Formula, Symmetry, Method, Volume per atom [Å³ per atom], lab value
hexagonal WO3, "P6/mmm, hexagonal", PBE, 15.3, volume = 14.99 Å³/atom (diffraction)
LiNi3F7, C2/c, PBE+U, 11.6, -